Task: estimate the GGA-PBEsol result for TaCo4Si5 in P4/mmm (remark: without LO-TO splitting).
Answer: highest zone-center phonon 427 cm-1

Q: What does MACE-MPA-0 (machine-learned potential) give for NbCo2Al6 in Fmmm (remark: without LO-TO splitting)?
A: The highest zone-center phonon is 397 cm-1.

Task: estimate the SevenNet-l3i5 (machine-learned potential) result for orthorhombic Ti3MoZn2 in Cmmm (remark: without LO-TO splitting).
Answer: highest zone-center phonon 231 cm-1

Q: What does SevenNet-l3i5 (machine-learned potential) give for Rb5CuBiP in R3m (remark: without LO-TO splitting)?
A: The highest zone-center phonon is 298 cm-1.

Q: What does MACE-MPA-0 (machine-learned potential) give for MnFe6 in C2/m (remark: not the ground state; without LO-TO splitting)?
A: The highest zone-center phonon is 180 cm-1.

Q: What does PET-MAD-S 1.6+D3(BJ) (machine-learned potential) give for layered LCO (remark: without LO-TO splitting)?
A: The highest zone-center phonon is 607 cm-1.
In experiments on it, the highest zone-centre phonon is 595 cm⁻¹ (rhombohedral layered, Raman spectroscopy).

Task: estimate the GGA-PBEsol result for alpha-lithium nitride ((0001) in-plane biaxial strain of -1%) (remark: without LO-TO splitting).
Answer: highest zone-center phonon 675 cm-1

Q: What does r²SCAN give for SrLaScO4 in I4mm (remark: without LO-TO splitting)?
A: The highest zone-center phonon is 624 cm-1.

Q: What does PET-OMAD-S (machine-learned potential) give for trigonal In3Ga2BSb6 in P3m1 (remark: without LO-TO splitting)?
A: The highest zone-center phonon is 514 cm-1.

Q: What does GGA-PBEsol give for triclinic Y3CuS6 in P-1 (remark: without LO-TO splitting)?
A: The highest zone-center phonon is 361 cm-1.

Q: What does SG4 give for orthorhombic CdZn4SeTe4 in Imm2 (remark: without LO-TO splitting)?
A: The highest zone-center phonon is 218 cm-1.

Q: What does PET-MAD-S 1.6+D3(BJ) (machine-learned potential) give for CClN in I4mm (remark: without LO-TO splitting)?
A: The highest zone-center phonon is 2212 cm-1.
Experiment gives CClN (Pmmn) a highest zone-centre phonon of 2210 cm⁻¹ (polycrystal, 78 K, Raman).

Task: estimate the MACE-MPA-0 (machine-learned potential) result for rhombohedral Co3Pt2Fe3 in R-3m (remark: without LO-TO splitting).
Answer: highest zone-center phonon 227 cm-1

Task: estimate the r²SCAN result for tetragonal tantalum dioxide in I41/a (applied [110]–[001] shear of +3%) (remark: without LO-TO splitting).
Answer: highest zone-center phonon 793 cm-1

Task: estimate the GGA-PBEsol result for U2OsC2 in I4/mmm (+1.2% biaxial strain in the (001) plane) (remark: without LO-TO splitting).
Answer: highest zone-center phonon 651 cm-1

Q: What does HSE give for α-niobium dioxide in I41/a ((001) in-plane biaxial strain of -0.5%) (remark: without LO-TO splitting)?
A: The highest zone-center phonon is 839 cm-1.

Task: estimate the GGA-PBEsol result for RuPt in P4/mmm (remark: without LO-TO splitting).
Answer: highest zone-center phonon 213 cm-1

Q: What does MACE-MPA-0 (machine-learned potential) give for tetragonal Co3Au3Sn2 in P-4m2 (remark: without LO-TO splitting)?
A: The highest zone-center phonon is 182 cm-1.

Q: What does MACE-MPA-0 (machine-learned potential) give for rhombohedral Zr2SnB in R-3m (remark: without LO-TO splitting)?
A: The highest zone-center phonon is 435 cm-1.

Q: What does r²SCAN give for rock-salt scandium mononitride ((001) in-plane biaxial strain of +0.5%) (remark: without LO-TO splitting)?
A: The highest zone-center phonon is 316 cm-1.
Experimentally, ScN (Fm-3m) has a highest zone-centre phonon of 340.7 cm⁻¹ (film, spectroscopic ellipsometry).

Task: estimate the SevenNet-l3i5 (machine-learned potential) result for orthorhombic Zr3AlO in Cmcm (remark: without LO-TO splitting).
Answer: highest zone-center phonon 430 cm-1

Q: What does SevenNet-l3i5 (machine-learned potential) give for hexagonal LaBiIn2O6 in P-6m2 (remark: without LO-TO splitting)?
A: The highest zone-center phonon is 570 cm-1.

Q: What does MACE-MPA-0 (machine-learned potential) give for rhombohedral InGa4N3Bi2 in R3m (remark: without LO-TO splitting)?
A: The highest zone-center phonon is 601 cm-1.

Task: estimate the SevenNet-0 (machine-learned potential) result for PdCuBiSeS in Cmc21 (remark: without LO-TO splitting).
Answer: highest zone-center phonon 242 cm-1

Task: estimate the SevenNet-l3i5 (machine-learned potential) result for tetragonal AuLi4 in I4/m (remark: without LO-TO splitting).
Answer: highest zone-center phonon 390 cm-1

Q: What does GGA-PBEsol give for Sc3CP in Cmcm (remark: without LO-TO splitting)?
A: The highest zone-center phonon is 521 cm-1.

Task: estimate the PET-OMat-S (machine-learned potential) result for orthorhombic CsRbSrH4 in Cmcm (remark: without LO-TO splitting).
Answer: highest zone-center phonon 1237 cm-1

Q: What does PET-OMat-S (machine-learned potential) give for rhombohedral ordered Sn0.4Ge0.6Te in R-3m (remark: without LO-TO splitting)?
A: The highest zone-center phonon is 156 cm-1.

Task: estimate the HSE result for tetragonal ScPt5Sb in P4/mmm (remark: without LO-TO splitting).
Answer: highest zone-center phonon 259 cm-1

Task: estimate the r2SCAN+D3(BJ)-ATM result for monoclinic H8NC3Cl in P21/c (uniaxially strained by -1.2% along [010]) (remark: without LO-TO splitting).
Answer: highest zone-center phonon 3134 cm-1

Task: estimate the DFT-LDA result for trigonal BaSrS2O8 in P-3m1 (remark: without LO-TO splitting).
Answer: highest zone-center phonon 1179 cm-1

Q: What does WC give for cubic ZnFe3S4 in P-43m (remark: not the ground state; doubtful; without LO-TO splitting)?
A: The highest zone-center phonon is 368 cm-1.